Ni₇Ge₂Si₂ in P3m1, no. 156 (at 6 GPa) was studied in r2SCAN, where its average volume per atom equals 11 Å^3/atom.
In experiments on C6H11Cl3O2 (P21/c) at ambient pressure, the volume is 11.32 Å³/atom (223 K, diffraction). Within r2SCAN+D3(BJ), C6H11Cl3O2 in P21/c (at 1 GPa) is found to have an average volume per atom of 9 Å^3/atom.
Within OFR2, AlB2N2Sb in P3m1 (on the lattice of AlB2N2As) is found to have a reflectance at 589 nm of 16.89 %, a 589 nm refractive index of 1.695, an extinction coefficient k at 589 nm of 0.946, a 193 nm refractive index of 2.859 and an extinction coefficient k at 193 nm of 1.286.
Within optB88-vdW, Ta₂NiSi₂ in P4/mbm, no. 127 is found to have a DOS within ~0.2 eV of EF of 0.597 states/eV per atom.
Within LAK, BaSrYSbO₆ in I-4, no. 82 (remark: doubtful: it includes the strain energy of another functional's geometry) is found to have an E_form of -3.0 eV/atom.
Mn₃NbFe₂ in P4/mmm, no. 123 was studied in r2SCAN, where its average volume per atom equals 14 Å^3/atom.
Sn₄GeSi₃ in P3m1, no. 156 (at 2 GPa) was studied in r2SCAN, where its unit-cell parameter a equals 4.158 Å, its c-axis lattice parameter equals 14.15 Å, its D_calc equals 4.951 g/cm³, its ⟨dNN⟩ equals 2.537 Å, its shortest Sn–X distance (X in the first shell) equals 2.569 Å and its first-shell Sn bond distance (max.) equals 2.708 Å.
CuSi in P63/mmc was studied in PBEsol+D3(BJ), where its average volume per atom equals 16 Å^3/atom.
Within HSE06, Cd₂HfZrN₄ in P2/m, no. 10 (on the lattice of Mg2HfZrN4) is found to have a Debye temperature from elastic constants of 527.8 K.
Mn₂Ir₄InAl in P4/mmm, no. 123 was studied in PBEsol (remark: without LO-TO splitting), where its maximum zone-center phonon frequency (no LO-TO splitting) equals 339 cm-1.
Sr₄Sb₂Se in I4/mmm, no. 139 was studied in r2SCAN, where its D_calc equals 4.074 g/cm³, its ⟨dNN⟩ equals 3.032 Å, its unit-cell parameter a equals 5.622 Å, its c-axis lattice parameter equals 17.36 Å and its ⟨d⟩ from the Se site to its 5 NNs equals 2.876 Å.
Within r2SCAN, carbon diselenide (CSe₂) in P6₃/mmc, no. 194 is found to have a DOS within ~0.2 eV of EF of 0.594 states/eV per atom.
Within PBEsol, MnCoPtAl in F-43m is found to have an average volume per atom of 13 Å^3/atom.
Measurements on ZrN (Fm-3m) find a shear modulus of 153 GPa (rock salt, average shear modulus), a Young's modulus of 510 GPa (fcc), a C11 of 471 GPa (rock salt), a C12 of 88 GPa (rock salt), a C44 of 138 GPa (rock salt) and a Poisson's ratio of 0.25. rock-salt zirconium nitride was studied in MACE-MPA-0 (machine-learned potential), where its modulus of rigidity (Hill average) equals 127.1 GPa, its E_Hill equals 326.0 GPa, its single-crystal elastic constant C11 equals 482.8 GPa, its single-crystal elastic constant C12 equals 133.6 GPa, its single-crystal elastic constant C44 equals 102.5 GPa and its Poisson's ratio from the Hill-averaged bulk and shear moduli equals 0.283.
Within r2SCAN+rVV10, Ti₃CrSe₈ in P-3m1, no. 164 is found to have a D_calc of 5.283 g/cm³, a ⟨dNN⟩ of 2.532 Å, a unit-cell parameter a of 7.039 Å, a c-axis lattice parameter of 6.060 Å and a ⟨d⟩ from the Ti site to its 6 NNs of 2.545 Å.
Within MACE-MPA-0 (machine-learned potential), GdNi₂P₂ in I4/mmm, no. 139 (-0.8% uniaxial strain along [100]) is found to have an elastic strain energy of 0.645 meV per atom and a tension-positive uniaxial stress of -1.798 GPa.
V4Mo3Ir in P4/mmm was studied in PBEsol, where its reflectance at 589 nm equals 60.52 % and its 193 nm refractive index equals 0.858.
Experiment gives NaNiF3 (Pnma) a volume of 11.42 Å³/atom (293 K, diffraction). sodium nickel fluoride (NaNiF₃) in Pm-3m, no. 221 was studied in SevenNet-0 (machine-learned potential), where its average volume per atom equals 13 Å^3/atom.
Within HSE06, WHfSi₃C₅ in P3m1, no. 156 is found to have a DOS within ~0.2 eV of EF of 0.240 states/eV per atom.
CaYCo in Cmcm (no spin) was studied in r2SCAN, where its DOS within ~0.4 eV of EF equals 1.105 states/eV per atom and its E − E(FM start) equals 193.9 meV per Co atom.
Within HISS, Ta₂Ru₂SiGe in Pm, no. 6 is found to have a theoretical VBM–CBM gap of 0.0 eV.
Within r2SCAN, Nb₂NiSb in P2₁/m, no. 11 is found to have an E_form of -0.2 eV/atom.
La₂TaNbO₈ in P-1, no. 2 (on the lattice of Lu2TaNbO8) was studied in r2SCAN (remark: doubtful), where its hole effective mass mh* harmonically averaged over directions equals 1.177 m0.
Within HSE06, Hg3Be5S7Se in P3m1 (+0.8% biaxial strain in the (10-10) plane) is found to have an average volume per atom of 19 Å^3/atom.
Hf4ZrS6Se4 in P3m1 was studied in PET-OMat-S+D3(BJ) (machine-learned potential), where its E_form equals -1.6 eV/atom.
NbPtS₂Se₂ in Pm, no. 6 (at 4 GPa) was studied in GFN1-xTB (tight binding) (remark: doubtful: it relaxed to a cell whose proportions differ from the given one's by over 8%), where its DOS within ~0.2 eV of EF equals 0.625 states/eV per atom.
Within PET-OMat-S (machine-learned potential), Ni₄PdAgIn₆ in P2/m, no. 10 is found to have an E_form of -0.2 eV/atom.
MgCu2O3 in Cmmm was studied in PBEsol, where its DOS within ~0.2 eV of EF equals 0.366 states/eV per atom.
LiHfPtGa in F-43m, no. 216 was studied in HSE06 (remark: doubtful: two programs disagree under PBEsol), where its extinction coefficient k at 589 nm equals 0.000, its 193 nm refractive index equals 2.518 and its extinction coefficient k at 193 nm equals 2.326.
C₂N₄O₄Se₃ in C2/c, no. 15 was studied in r2SCAN+D4, where its conduction-band effective mass equals 2.12 m0.
Pt2In in P63/mmc (at 15 GPa) was studied in rev-vdW-DF2, where its DOS within ~0.2 eV of EF equals 0.279 states/eV per atom.
Pt₂Al₃ in P-3m1, no. 164 (-1.2% uniaxial strain along [0001]) was studied in PBEsol, where its average volume per atom equals 16 Å^3/atom.